## BaMg2Bi2 in P-3m1, -3% biaxial strain in the (0001) plane
PBE0 results
calculated direct band gap: 1.629 eV

## double perovskite barium yttrium niobate, under biaxial strain of +1.5% in the (110) plane
GW (G0W0 from PBE) results
calculated direct band gap: 4.233 eV
lab value: unstrained Ba2YNbO6 (Fm-3m): band gap 3.8 eV (powder, diffuse reflectance)

## Pb2SnHfO6 (lead tin hafnium oxide) in #123
PBE0@PBE results
calculated direct band gap: 4.317 eV

## silicon(IV) oxide in #139
HSE06@PBE results
calculated direct band gap: 7.153 eV
lab value: SiO2 (P42/mnm): optical gap 8.75 eV (single crystal, 290 K, optical absorption threshold)

## SnSiSe4 in C2, -0.5% biaxial strain in the (001) plane
HSE06@PBE results
calculated direct band gap: 1.798 eV

## rock-salt sodium fluoride in #225, under biaxial strain of -2% in the (111) plane
DFT-PBE results
calculated direct band gap: 6.190 eV
lab value: unstrained NaF (Fm-3m): band gap 11.5 eV (approximate)

## w-boron nitride, under uniaxial strain of +3% in the [0001] direction, other dimensions fixed
GW (G0W0 from PBE) results
calculated direct band gap: 9.458 eV
lab value: BN (hexagonal (layered), P63/mmc): smallest direct gap 6.42 eV (film, 300 K, photocurrent excitation spectroscopy)

## scandium orthoniobate in #4, lattice fixed to that of YNbO4
DFT-HSE06 results
calculated direct band gap: 4.312 eV
lab value: unstrained ScNbO4 (monoclinic wolframite-type, P2/c): band gap 4.8 eV (powder, UV-vis diffuse reflectance)

## ordered Cd0.5Zn0.5S in #156, under biaxial strain of +3% in the (0001) plane
rSCAN results
calculated direct band gap: 1.785 eV

## cubic zirconium(IV) oxide in #225
HSE06@PBE results
calculated direct band gap: 5.661 eV
lab value: ZrO2 (monoclinic, P21/c): smallest direct gap 5.3 eV (electron energy loss spectroscopy)

## RbK5Cl6 (rubidium potassium chloride) in #12
PBE0 results
calculated direct band gap: 7.351 eV

## anatase hafnium(IV) oxide, (001)-plane biaxial strain: +1%, cell clamped out of plane
GW (G0W0 from PBEsol) results
calculated direct band gap: 6.631 eV
lab value: unstrained HfO2 (monoclinic, P21/c): smallest direct gap 5.61 eV (powder, 300 K, diffuse reflectance)

## tetragonal PbTiO3 in P4mm, +1.6% uniaxial strain along [110]
GW (G0W0 from LDA) results
calculated direct band gap: 3.495 eV

## SnC2O6 in C2, +2.25% shear strain between [001] and [010]
DFT-PBEsol results
calculated direct band gap: 3.228 eV

## Mg3SeTe2 in #156, under biaxial strain of +0.5% in the (0001) plane
GW (G0W0 from PBE) results
calculated direct band gap: 3.099 eV

## BiSbSe3 in C2/m
r²SCAN+rVV10 results
calculated direct band gap: 0.372 eV

## ordered Ga0.5Al0.5N in #156
PBE+SOC results
calculated direct band gap: 3.147 eV

## ordered PbTe0.5S0.5 in #123
DFT-HSE06 results
calculated direct band gap: 0.603 eV

## ordered CdTe0.25S0.75 in #215, under uniaxial strain of +2.4% in the [111] direction, other dimensions fixed
DFT-HSE06 results
calculated direct band gap: 1.357 eV

## aluminum monophosphide in #186, lattice fixed to that of AlAs
PBEsol0 results
calculated direct band gap: 3.464 eV
lab value: unstrained AlP (cubic, F-43m): smallest direct gap 3.6 eV (4.2 K, at Γ point)

## GeO6SiSn in #1
HSE06@PBE results
calculated direct band gap: 5.045 eV

## silicon diphosphate in #176
DFT (LDA) results
calculated direct band gap: 6.319 eV

## BrCl2La in #6, uniaxially strained by -1.5% along [100]
DFT-PBEsol results
calculated direct band gap: 3.732 eV

## Cu4TiS4 (copper titanium sulfide) in #121
DFT-HSE06 results
calculated direct band gap: 2.771 eV

## ordered AlAs0.5Sb0.5 in #156, under biaxial strain of -1% in the (0001) plane
HSE06@PBE results
calculated direct band gap: 1.131 eV

## tin(II) sulfate in #62
HSE06@PBE results
calculated direct band gap: 5.364 eV

## CuCd2GaS4 in I-42m, -2.4% biaxial strain in the (100) plane
DFT-PBE results
calculated direct band gap: 0.569 eV

## ordered W0.5Mo0.5O3 in #4, (001)-plane biaxial strain: +2.4%, cell clamped out of plane
DFT-PBEsol results
calculated direct band gap: 1.125 eV

## ditantalum pentoxide in #139
HSE06@PBE results
calculated direct band gap: 3.435 eV
lab value: Ta2O5 (Amm2): band gap 4.0 eV (powder, diffuse reflectance)

## ILaNaP in #123
GW (G0W0 from PBE) results
calculated direct band gap: 0.351 eV

## GeO3Zr in #38, at a pressure of 1.5 GPa
HSE03 results
calculated direct band gap: 3.864 eV

## wurtzite ZnS in P63mc, started as wurtzite
DFT-PBEsol results
calculated direct band gap: 2.155 eV
lab value: band gap 3.91 eV (2H, 2 K, gap at Gamma)